Crystal & Symmetry & Case & Functional & V/N [A^3/atom] & expt. \\
\hline
Co$_2$Si (dicobalt silicide) & No. 194 & P = 10 GPa & PET-OMat-S (machine-learned potential) & 10.3 & Co2Si (Pnma) at ambient pressure: volume = 10.89 Å³/atom (diffraction) \\
cubic rubidium hexaiodotellurate & - & - & DFT (PBEsol) & 42.5 & - \\
Zn$_2$SeS & No. 115 & (001)-plane biaxial strain: +2% & PBE+D3(BJ) & 21.2 & - \\
Ba$_2$TiSnO$_6$ & No. 123 & uniaxial [100] strain of +3% & PET-OMAD-S+D3(BJ) (machine-learned potential) & 13.2 & - \\
CrGaO$_3$ & No. 155 & (0001)-plane biaxial strain: +1.5% & PET-OMat-S (machine-learned potential) & 10.4 & - \\
ZrTiO$_4$ (zirconium titanate) & No. 12 & (010)-plane biaxial strain: -0.75% & PET-OMat-S (machine-learned potential) & 13.5 & - \\
3C-silicon carbide & No. 216 & (111)-plane biaxial strain: +2% & GFN1-xTB (tight binding) & 11.6 & unstrained SiC (F-43m): volume = 10.35 Å³/atom (diffraction) \\
wurtzite gallium nitride & No. 186 & (0001)-plane biaxial strain: +2% & RPBE+D3 & 12.4 & unstrained GaN (P63mc): volume = 11.52 Å³/atom (diffraction) \\
BaHg & No. 221 & - & DFT (PBE) & 37.3 & - \\
rock-salt HfC & Fm-3m & -1% biaxial strain in the (110) plane & DFT (PBEsol) & 12.0 & - \\
SnHf$_3$O$_8$ & No. 71 & - & DFT (PBEsol) & 12.3 & - \\
Ta2N & R-3m & - & PET-OMAD-S (machine-learned potential) & 13.1 & - \\
BaPt5 & P6/mmm & - & LAK & 20.4 & - \\
Ag$_2$CuSn & No. 6 & - & MACE-MPA-0 (machine-learned potential) & 17.8 & - \\
famatinite Cu$_3$SbS$_4$ & No. 121 & (100)-plane biaxial strain: +3% & PET-OMat-S (machine-learned potential) & 20.2 & unstrained Cu3SbS4 (I-42m): volume = 19.49 Å³/atom (diffraction) \\
zinc-blende mercury selenide & No. 216 & (001)-plane biaxial strain: +2.4% & PET-OMat-S (machine-learned potential) & 31.3 & unstrained HgSe (F-43m): volume = 27.98 Å³/atom (diffraction) \\